Simulation summary

When MgGeN₂ (space group No. 166) (+1.5% biaxial strain in the (10-10) plane) is calculated with AM05, the computed band gap is 2.21 eV. Experimentally, MgGeN2 (Pna21) has a band gap of 4.28 eV (film, optical transmittance). When InSi₅ (space group No. 123) is calculated with r2SCAN meta-GGA, the resistivity times mean free path, ρλ (along c) is 6.847 10⁻¹⁶ Ω m². When A15 V₃Ge (space group No. 223) (-2.4% uniaxial strain along [110]) is calculated with r2SCAN meta-GGA, the computed band gap is 0.00 eV. Measurements on unstrained V3Ge (A15, Pm-3n) find a band gap of 0 eV (a metal, no gap). We ran GAM on Ba4P2ClBr (space group P2/m) and found that its volume is 37.8 Å³/atom. When CuPS3 (space group P42/mnm) is calculated with HSE06 hybrid DFT, the computed smallest direct gap is 2.415 eV. Experimentally, it has a band gap of 2.2 eV (298 K, UV-vis diffuse reflectance). We ran r2SCAN meta-GGA on Mg₆ZnO₇ (space group No. 139) (+1.6% biaxial strain in the (110) plane) and found that its strain normal to the (110) plane is -1.046 %. We ran PET-MAD-S 1.6 (machine-learned potential) on Cu₂Ga₂STe₃ (space group No. 5) and found that its volume is 24.9 Å³/atom. When In6PAs5 (space group P3m1) is calculated with GFN1-xTB (tight binding), the volume is 27.8 Å³/atom. When Sr₂Sb (space group No. 139) is calculated with r2SCAN meta-GGA, the volume is 37.9 Å³/atom. When Sr2Sb (I4/mmm) is measured, the volume is 36.29 Å³/atom (diffraction). We ran AM05 on Zr₂AuP (space group No. 38) and found that its computed band gap is 0.00 eV. When face-centered tetragonal In is calculated with DFT (PBEsol), the volume is 25.8 Å³/atom. Experiment gives it a volume of 26.14 Å³/atom (diffraction). When CsLiMnTe2 (space group I-4m2) (-1.6% biaxial strain in the (001) plane) is calculated with HSEsol (remark: not the ground state), the largest spin moment on one atom is 4.604 μB, the energy relative to the unstrained cell is 2.344 meV/atom and the mean in-plane stress, positive in tension is -0.751 GPa. When ZnGa₂GeN₄ (space group No. 121) (+3% biaxial strain in the (001) plane) is calculated with HSE06 hybrid DFT, the computed smallest direct gap is 2.686 eV. As measured, unstrained ZnGa2GeN4 (alloy, P63mc) has a band gap of 3.02 eV. We ran MACE-MPA-0 (machine-learned potential) on Rh₃CuAl₄ (space group No. 123) and found that its elastic constant C44 is 104.0 GPa, its Poisson's ratio (Hill average) is 0.297, its longitudinal speed of sound in a polycrystal is 6.242 km/s, its transverse speed of sound in a polycrystal is 3.353 km/s and its elastic Debye temperature is 469.1 K. When Ba₂Y₂O₅ (space group No. 12) is calculated with DD-r2SCANH, the computed smallest direct gap is 5.396 eV. When Ba2CuAu (space group P63/mmc) is calculated with DFT-LDA, the density of states within about 0.2 eV of the Fermi level is 0.642 states/eV per atom.